PET-OMAD-S+D3(BJ) (machine-learned potential) predicts that tetragonal SnO2 in P42/nmc has a volume of 11.2 Å³ per atom. Experimentally, SnO2 (P42/mnm) has a volume of 11.91 Å³/atom (diffraction).
GFN1-xTB (tight binding) predicts that tetragonal Si5CGe4 in I-4m2 (+2% equibiaxial strain in (001)) has a volume of 20.5 Å³ per atom.
PET-OMat-S (machine-learned potential) predicts that monoclinic Li4Nb3Mn3Te2O16 in Cm (-2.4% axial strain in the [010] direction) (remark: not the ground state) has a volume of 12.7 Å³ per atom.
PBE+U gives rhombohedral Sr3MnPtO6 in R-3c a volume of 14.3 Å³ per atom.
DFT (PBEsol) predicts that ScAl6C2Te2 in Pm has a volume of 18.1 Å³ per atom.
PET-OMat-S (machine-learned potential) gives ilmenite-type MgGeO3 in R-3 a volume of 10.1 Å³ per atom. Experiment gives MgGeO3 (R-3) a volume of 9.67 Å³/atom (diffraction).
DFT (PBEsol) predicts that 3C-BaRuO3 (+2% axial strain in the [111] direction) has a volume of 12.6 Å³ per atom. In the lab, unstrained BaRuO3 (R-3m) shows a volume of 13.78 Å³/atom (diffraction).
PET-OMat-S (machine-learned potential) gives CdTe in P63/mmc a volume of 29.3 Å³ per atom. Experiment gives CdTe (F-43m) a volume of 34.01 Å³/atom (diffraction).
PBE+D3(BJ) predicts that MoVS4 in P-6m2 has a volume of 16.8 Å³ per atom.
r2SCAN meta-GGA gives cubic YPb3 in Pm-3m a volume of 28.7 Å³ per atom. Experiment gives YPb3 (Pm-3m) a volume of 27.89 Å³/atom (diffraction).
CHGNet 0.3.0 (machine-learned potential) predicts that rhombohedral MgFeO3 in R-3 (+1.5% equibiaxial strain in (0001)) has a volume of 10.5 Å³ per atom.
MACE-MPA-0+D3(BJ) (machine-learned potential) gives elpasolite Cs2LiLaBr6 in Fm-3m a volume of 35.3 Å³ per atom.
DFT (PBE) predicts that rhombohedral SnZnSe2 in R-3m has a volume of 23.7 Å³ per atom.
SevenNet-l3i5+D3(BJ) (machine-learned potential) gives ZnSnO2 in I4mm a volume of 16.4 Å³ per atom.
SevenNet-l3i5 (machine-learned potential) gives Zr3TiO8 in P-43m a volume of 11.3 Å³ per atom.
rigid-ion Morse (force field) gives n = 3 Ruddlesden–Popper Sr4Ti3O10 (-1.6% axial strain in the [100] direction) a volume of 12.7 Å³ per atom.
rev-vdW-DF2 gives orthorhombic CuBrCl in Imm2 a volume of 25.8 Å³ per atom.
SevenNet-0 (machine-learned potential) predicts that tetragonal SnSi2 in I4/mmm has a volume of 20.5 Å³ per atom.
PET-OMat-S (machine-learned potential) predicts that hexagonal Ni7Al2Sn2 in P-6m2 has a volume of 13.5 Å³ per atom.
CHGNet 0.3.0 (machine-learned potential) predicts that tetragonal WO3 in P4/ncc (remark: doubtful: this method may have relaxed the cell to another structure than the given one) has a volume of 14.5 Å³ per atom. Experimentally, WO3 (P4/ncc) has a volume of 13.74 Å³/atom (diffraction).
DFT-LDA predicts that orthorhombic CrO3 in Ama2 has a volume of 13.1 Å³ per atom. Measurements on it find a volume of 14.71 Å³/atom (diffraction).
DFT-LDA predicts that L12 LuGa3 has a volume of 17.1 Å³ per atom. In the lab, it shows a volume of 18.11 Å³/atom (diffraction).
DFT (PBEsol) predicts that orthorhombic PtCo3Si4 in Amm2 has a volume of 11.7 Å³ per atom.
DFT (PBE) predicts that Pb2HfTiO6 in I4/m (-0.8% biaxial strain in the (001) plane) has a volume of 13.2 Å³ per atom.